trigonal CdZn2STe2 in No. 156
functional: r²SCAN
length of lattice vector a: 4.275 Å
c-axis length: 10.41 Å

rhombohedral KNa2BiBr6 in No. 146, Li-for-Na substitution (site 2 of 2), substituted fraction x = 1/6
functional: HISS
theoretical maximum bandgap in the neighbourhood of the Fermi energy: 4.726 eV
theoretical energy gap between occupied and unoccupied states: 4.726 eV

monoclinic Ba2MgAl2As4 in No. 12, (010)-oriented surface, t_film = 4.0 Å
functional: r²SCAN
surface energy γ: 0.54 J/m²

YIrSi in Pnma, (010) surface, 6.3 Å film
functional: LDA
D(E) averaged from about 0.2 eV below to about 0.2 eV above EF: 0.602 states/eV per atom

CsThS2F in P21/m, (010) surface, 10.4 Å film
functional: PBEsol
E_vac − E_CBM: 2.42 eV

monoclinic zinc cyanamide in No. 5, Ca-for-Zn substitution, substituted fraction x = 1/8
functional: r²SCAN
energy of substitution: -2.64 eV

tetragonal SrRu2Ge2 in No. 139, As-for-Ge substitution, substituted fraction x = 1/10
functional: r2SCAN+rVV10
D(E) averaged from about 0.4 eV below to about 0.4 eV above EF: 0.470 states/eV per atom

Ge2Si in C2221, P substituting for Ge (site 2 of 3), 1 in 32
functional: MACE-MPA-0 (machine-learned potential)
energy of substitution: -0.35 eV

hexagonal SrRh6As4 in No. 187, Sn-for-As substitution (9-fold site), substituted fraction x = 1/12
functional: PBEsol
D(E) averaged from about 0.4 eV below to about 0.4 eV above EF: 0.483 states/eV per atom

hexagonal carbon in No. 191, substitutional B atom, substituted fraction x = 1/36
functional: MS-PBEl
remark: doubtful
total spin magnetic moment of the cell: 0.200 Bohr magnetons
max. atomic spin moment ms: 0.014 Bohr magnetons

hexagonal Zr6FeSn2 in No. 189, neutral Zr self-interstitial, 27-atom host supercell, chemical potentials taken from the elemental phases
functional: r²SCAN
formation energy: 3.73 eV

orthorhombic CaPtAs in No. 26, (110)-oriented surface, t_film = 11.7 Å
functional: HISS
theoretical Eg^dir: 0.682 eV

Ba2Ag4InSn3 in C222
functional: r²SCAN
length of lattice vector a: 6.822 Å
length of lattice vector b: 6.838 Å
c-axis length: 11.50 Å

tetragonal TaPd6Zn in No. 123, neutral Zn-site vacancy, 32-atom host supercell, chemical potentials taken from the elemental phases
functional: HSE06
remark: doubtful: it includes the strain energy of another functional's geometry
formation energy: 3.03 eV

tetragonal WRu4Al3 in No. 139, Cd-for-Al substitution (site 1 of 2), substituted fraction x = 1/12
functional: SOGGA
D(E) averaged from about 0.4 eV below to about 0.4 eV above EF: 0.443 states/eV per atom

monoclinic Cd4Te3Se in No. 8
functional: HSE06
formation enthalpy: -0.61 eV per atom

monoclinic Hf2V2C3 in No. 12
functional: HISS
D(E) averaged from about 0.2 eV below to about 0.2 eV above EF: 0.254 states/eV per atom

monoclinic Bi4SSe5 in No. 8
functional: r2SCAN+D3(BJ)
CBM effective mass: 0.17 mₑ

cubic MgZrZn2 in No. 225, (110)-oriented surface, t_film = 11.5 Å
functional: HSEsol
theoretical bandgap energy: 0.00 eV

In5Sn2Bi4 in P2/m, neutral Bi-on-In antisite (site 2 of 3), 33-atom cell, from the pure elements
functional: PBEsol
formation energy: 0.11 eV

orthorhombic Ga2BN3 in No. 38
functional: r2SCAN+rVV10
CBM effective mass: 0.41 mₑ

Mg2Hg2SeS3 in Pm
functional: RS-DDH
theoretical bandgap energy: 1.90 eV

monoclinic strontium disulfide in No. 15, neutral S-site vacancy, simulation box of 24 atoms
functional: HSE06
theoretical maximum bandgap in the neighbourhood of the Fermi energy: 2.508 eV
theoretical energy gap between occupied and unoccupied states: 2.508 eV
experiment: SrS2 (C2/c): band gap 2.47 eV (nanostructure, diffuse reflectance)

NbIr5Ga4 in P4/mmm
functional: SevenNet-l3i5 (machine-learned potential)
wavenumber of the lowest-lying optical phonon at the Brillouin zone centre (negative if imaginary): 20.19 1/cm